First-principles data

cubic Fe (Fm3̄m) was studied in DFT (PBE) (remark: doubtful), where its density of states N(E) averaged over approximately EF ± 0.2 eV equals 1.603 states/eV per atom and its mean Fermi velocity ⟨vF⟩ equals 3.773 10⁵ m/s.

Within hybrid DFT (HSE06), a (112̄0)-oriented trigonal GaAlAsSb surface (P3m1) (8.5 Å film) is found to have a theoretical band gap of 1.8 eV.

Within DFT (PBE), a (100)-oriented tetragonal GeSiO₄ surface (P4̄2₁m) (6.5 Å film) is found to have a CBM depth below vacuum of 5.5 eV.

Within DFT (PBE), a (001)-oriented fcc Ru surface (5.6 Å film) is found to have an E_surf of 3.1 J/m².

Within rev-vdW-DF2, hexagonal BP (P6₃/mmc) is found to have a unit-cell edge length a of 3.210 angstrom and a cell parameter along the c axis of 7.089 angstrom.

Within PET-OMat-S (machine-learned potential), the Si_{As} defect in ZB GaAs (1 in 16) is found to have a substitutional energy of 1.0 eV.

Within DFT (PBE), a (101̄0)-oriented Si-XII surface (3.4 Å film, hydrogen-capped) is found to have a slab thickness between the outermost non-H nuclei of 4.413 angstrom and a minimum interatomic distance excluding H atoms of 2.317 angstrom.

Within DFT (r2SCAN), a (112̄0)-oriented trigonal TiSnSe surface (P3m1) (8.4 Å film) is found to have an E_surf of 0.7 J/m².

Al2In2GaP5 (Pm) was studied in DFT (PBE), where its orientationally averaged effective hole mass (harmonic average) equals 0.242 m₀ and its In₄GaP₅–Al₄GaP₅ mixing energy (R3m endmembers as reference) equals 7.541 meV per atom.

Within SevenNet-l3i5 (machine-learned potential), monoclinic Zn₆AlGa₃O₁₂ (Pm) is found to have a formation energy from the elements of -1.7 eV atom⁻¹.

Within DFT (LDA), a (100)-oriented film of ScIn₃Te₄ (about 8 Å thick) is found to have an IP of 5.3 eV.

Within DFT (PBE), a (001)-oriented orthorhombic W₂Re surface (Fmmm) (13.3 Å film) is found to have a density of states N(E) averaged over approximately EF ± 0.2 eV of 0.926 states/eV per atom.

A 2D form of trigonal ZrSSe (P3m1) (5 layers) was studied in PBE+D3(BJ), where its IP equals 5.7 eV.

Within DFT (PBE), triclinic Sc₈P₃I₃ (P1̄) is found to have a density of states N(E) averaged over approximately EF ± 0.4 eV of 0.817 states/eV per atom.

HfTi2Si3C6 (P31m) was studied in DFT (r2SCAN), where its unit-cell edge length a equals 5.675 angstrom and its cell parameter along the c axis equals 5.207 angstrom.

Within DFT (PBE), a (001)-oriented monoclinic IrCoSi₂ surface (P2₁) (4.6 Å film) is found to have a mean nearest-neighbour (NN) spacing of 2.331 angstrom, a film thickness t from the outermost nuclear positions of 2.872 angstrom and a closest atom–atom distance of 2.285 angstrom.

a (112̄0)-oriented hexagonal K₂CdZnBi₂ surface (P6̄m2) (7.2 Å film) was studied in DFT (PBE) (remark: doubtful: it includes the strain energy of another functional's geometry), where its E_surf equals 0.3 J/m².

Within HSEsol, monoclinic ZnPS₃ (C2/m) is found to have a theoretical largest eigenvalue gap in the neighborhood of the Fermi level of 3.051 eV and a theoretical HOMO-LUMO gap of 3.051 eV. As measured, it has a band gap of 3.5 eV.

The Sn_{P} defect (site 2 of 2) in monoclinic B₆N₃AsP₂ (Cm) (1 in 4) was studied in MACE-MPA-0 (machine-learned potential), where its substitutional energy equals 4.7 eV.

Within DFT (PBEsol), a sheet of Ti2STeSe2 (remark: doubtful: it includes the strain energy of another functional's geometry) is found to have a ΔE_mix vs. isostructural 2D Ti₂SSe₃ and 2D Ti₂STe₃ of 3.736 meV per atom.

Within SevenNet-l3i5 (machine-learned potential), a neutral N vacancy (4-fold site) in BiTaN2S (P-6m2) (30-atom cell, from the pure elements) is found to have a defect formation enthalpy ΔHf of 0.1 eV.

a (110)-oriented tetragonal CsTlClI surface (P4mm) (13.7 Å film) was studied in DFT (LDA), where its CBM depth below vacuum equals 2.3 eV.

Within DFT (r2SCAN), Mo substituting for Ti in TiNbCN (R3m) (1 in 7) is found to have a density of states N(E) averaged over approximately EF ± 0.4 eV of 0.344 states/eV per atom.

Within PBE+D3(BJ), the Hg_{Ga} defect (site 1 of 4) in trigonal Ga₄Se₃S (P3m1) (1 in 16) (remark: doubtful) is found to have a substitutional energy of 1.5 eV.

The v_{P}[0] defect (next to 3 Ga and 1 P) in rhombohedral GaAlP₂ (R3m) (28-atom cell) was studied in DFT (PBEsol) (remark: doubtful), where its total magnetization of the cell equals 0.332 Bohr magnetons and its highest spin moment of any atom equals 0.018 Bohr magnetons.

Within DFT (r2SCAN), the La_{Ba} defect in trigonal Ba₃P (P3̄1m) (1 in 18) is found to have a substitutional energy of 0.4 eV.

monoclinic Au₂Ni₃Sn₂ (C2/m) was studied in DFT (PBE), where its unit-cell edge length a equals 12.04 angstrom, its length of lattice vector b equals 4.051 angstrom, its cell parameter along the c axis equals 5.282 angstrom, its volumetric mass density equals 10.96 g/cm³, its mean nearest-neighbour (NN) spacing equals 2.595 angstrom and its β (conventional cell) equals 108.2 degrees.

In substituting for Zn (site 3 of 4) in MgZn2S3 (R3m) (1 in 16) was studied in DFT (PBEsol) (remark: doubtful: the moment doesn't fit the electron count, so bands are partly filled on this k-mesh), where its total magnetization of the cell equals 0.708 Bohr magnetons and its highest spin moment of any atom equals 0.213 Bohr magnetons.

Within DFT (r2SCAN), a (001)-oriented MnP-type CrP surface (11.9 Å film) (remark: doubtful: it includes the strain energy of another functional's geometry) is found to have an E_surf of 1.5 J/m².

Within DFT (PBE), LuTaO4 (P2/c) is found to have an average distance from Lu to its 8 nearest neighbors of 2.443 angstrom.

Within BLYP, tetragonal ZrV₂H₄ (I4₁/a) is found to have a volume of 9 A^3/atom.

Within r2SCAN+rVV10, B20 NiSi (P2₁3) (remark: doubtful: it includes the strain energy of another functional's geometry) is found to have a formation energy from the elements of -0.4 eV atom⁻¹. When NiSi (Pnma) is measured, the formation enthalpy is -20.6 kcal/mol (298 K).